Formula & Symmetry & Case & Method & Remark & Result & observed \\
\hline
ReMoS2Te2 & P3m1 & -0.8% biaxial strain in the (0001) plane & PBE+D3(BJ) & - & density of states N(E) averaged over approximately E$_F$ ± 0.2 eV 0.414 states/eV per atom; strain energy E$_s$ 1.584 meV/atom; avg. in-plane stress (+ = tension) -1.488 GPa & - \\
lithium hydrosulfide (LiHS) & Ama2 & - & HSE06 & - & calculated E$_{gap}$ 4.62 eV & - \\
VPdTe$_2$S$_2$ & P2/m & - & r²SCAN & - & atomic volume 22.3 Å³/atom & - \\
Bi2Al4O9 & Pbam & -2.25% biaxial strain in the (001) plane & PBEsol & - & hole effective mass (harmonic mean over directions) 1.911 mₑ; strain energy E$_s$ 9.777 meV/atom; avg. in-plane stress (+ = tension) -5.670 GPa & - \\
InGaPAs & C2 & ordered C2 structure & LDA & - & enthalpy of formation -0.26 eV per atom & - \\
copper(I) fluoride (CuF) & P6$_3$mc & - & GLLB-SC & - & calculated minimum direct energy gap 1.246 eV & - \\
layered hexagonal aluminum nitride & - & uniaxial strain ε = -1.2% along [0001] & PBE & - & strain energy E$_s$ 1.104 meV/atom; applied uniaxial stress (σ > 0 for tension) -2.670 GPa & - \\
carbon (C) & R$\bar{3}$ & - & non-SCC DFTB (tight binding) & - & elastic Debye temperature θ$_D$ 1989 K & C (diamond, Fd-3m): Debye temperature 2200 K (single crystal, calorimetric) \\
beta-Si3N4 & P63/m & +2% biaxial strain in the (10-10) plane & PW91 & - & calculated minimum direct energy gap 4.079 eV & unstrained Si3N4 (cubic spinel, Fd-3m): band gap 4.8 eV (powder, soft X-ray absorption and emission spectroscopy) \\
D022 TiAl3 & I4/mmm & -2.4% uniaxial strain along [110] & EAM (force field) & doubtful: it relaxed to a cell whose proportions differ from the given one's by over 8% & lowest zone-center optical phonon frequency (negative if imaginary) 156.5 1/cm & - \\
GeBi2Te4 & - & sheet, +3% biaxial strain in its plane & revPBE & doubtful: the gap is so narrow that the bands may be crossed or inverted & calculated minimum direct energy gap 0.369 eV & - \\
distrontium cuprate (Sr$_2$CuO$_3$) & Immm & - & PBE+D3 & - & density of states N(E) averaged over approximately E$_F$ ± 0.2 eV 0.121 states/eV per atom & - \\